Computed values

Q: What does DFT (LDA) give for ZrTi₃Co₂Ni₂Ge₄ in Pm (under 3 GPa pressure)?
A: The calculated band gap Eg is 0.0 eV.

Q: What does HISS give for Xe (xenon) in R-3m (under 4 GPa pressure)?
A: The calculated band gap Eg is 8.1 eV.
Experiment gives Xe (solid, Fm-3m) at ambient pressure a band gap of 9.32 eV (4.2 K, exciton absorption series limit).

Task: estimate the DFT (LDA) result for Ti₂AsPSe₈ in C2/m ((001) biaxial strain, ε = -2.4%).
Answer: calculated band gap Eg 0.0 eV

Task: estimate the DFT-HSE06 result for CaLi in Pm-3m.
Answer: calculated band gap Eg 0.0 eV

Q: What does DFT-r2SCAN give for UGeSe in I4/mmm?
A: The calculated band gap Eg is 0.0 eV.

Q: What does DFT-HSE06 give for Si₈Ge₃C₃Sn₂ in Pm (under 4.5 GPa pressure)?
A: The calculated band gap Eg is 0.0 eV.

Task: estimate the DFT-HSE06 result for LiNbRhTl in F-43m.
Answer: calculated band gap Eg 1.3 eV

Q: What does vdW-DF2 give for Ga6AlP3As4 in Imm2 (remark: doubtful: the gap is so narrow that the bands may be crossed or inverted)?
A: The calculated band gap Eg is 0.1 eV.

Q: What does DFT-PBEsol give for Ga₄BP₄Sb in R3m?
A: The calculated band gap Eg is 0.0 eV.

Q: What does TASK give for SbNSe in P2₁/c ((001) biaxial strain, ε = +2%)?
A: The calculated band gap Eg is 1.7 eV.

Task: estimate the PBEsol+DMFT result for NiIn₄ in I4₁/a.
Answer: calculated band gap Eg 0.0 eV

Q: What does DFT-HSE06 give for Be₃Zn₃S₄Te₂ in P3m1 ((0001) biaxial strain, ε = +0.75%)?
A: The calculated band gap Eg is 2.4 eV.

Q: What does HISS give for NbCu₇ in Fm-3m (cell parameters taken from CrCu₇)?
A: The calculated band gap Eg is 0.0 eV.

Q: What does DFT-HSE06 give for Ta₈Sb in I4/mmm?
A: The calculated band gap Eg is 0.0 eV.

Task: estimate the PBEsol+DMFT result for Co₃Ni₃Al₅Ge in Cmm2 (cell parameters taken from Co₃Ru₃Al₅Ge).
Answer: calculated band gap Eg 0.0 eV

Q: What does r2SCANh give for GaS (gallium monosulfide) in R-3m (under 1 GPa pressure)?
A: The calculated band gap Eg is 2.4 eV.
In the lab, GaS (3-layer polytype, R-3m) shows a band gap of 2.55 eV (film, room-temperature photoluminescence).

Q: What does DFT-r2SCAN give for RbLi₃Al₄H₄ in Pm (cell parameters taken from RbLi₃Ga₄H₄)?
A: The calculated band gap Eg is 0.0 eV.

Task: estimate the DFT (LDA) result for double perovskite Ba₂CdWO₆ (under 3 GPa pressure).
Answer: calculated band gap Eg 3.3 eV

Q: What does DFT-HSE06 give for BaHgAsF in P4/nmm (cell parameters taken from BaCdAsF)?
A: The calculated band gap Eg is 0.3 eV.

Q: What does DFT-HSE06 give for SnGeSi₆ in I-4 ((100) biaxial strain, ε = -1.2%)?
A: The calculated band gap Eg is 0.9 eV.

Q: What does DFT-HSE06 give for USi₃ (uranium trisilicide) in Pm-3m ((001) biaxial strain, ε = +1.5%)?
A: The calculated band gap Eg is 0.0 eV.
In experiments on unstrained USi3 (Pm-3m), the band gap is 0 eV (a metal, no gap).

Q: What does DFT-PBEsol give for MgHF in Cmmm?
A: The calculated band gap Eg is 4.0 eV.

Task: estimate the DFT-HSE06 result for Cd₃ZnSSe₃ in P3m1 (uniaxial strain ε = -0.75% along [1-100]).
Answer: calculated band gap Eg 1.5 eV

Task: estimate the PBEsol+DMFT result for Co₂Ag₂CuRh in C2/m.
Answer: calculated band gap Eg 0.0 eV

Task: estimate the DFT-HSE06 result for HfVSe₃Te in Pm.
Answer: calculated band gap Eg 0.0 eV

Q: What does optPBE-vdW give for TeOBr₄ in I4/m?
A: The calculated band gap Eg is 0.0 eV.

Q: What does DFT-r2SCAN give for C₂ZnN₂Se₂ in P2₁/c?
A: The calculated band gap Eg is 2.9 eV.

Task: estimate the PBE0 result for Zn2Cd2S2SeTe in Aem2.
Answer: calculated band gap Eg 2.3 eV

Task: estimate the r2SCAN-L result for Sr₂Cu₃O₅ in Immm ([010]–[001] shear strain: +2.25%).
Answer: calculated band gap Eg 0.0 eV

Task: estimate the DFT-HSE06 result for AlAs₂GaN₄ in I-4.
Answer: calculated band gap Eg 0.0 eV

Q: What does PBEsol+SOC give for Ba₆NiMn in P-31c (remark: not the ground state)?
A: The calculated band gap Eg is 0.0 eV.

Q: What does LMBJ give for BaAg₂HfSe₄ in I222?
A: The calculated band gap Eg is 1.1 eV.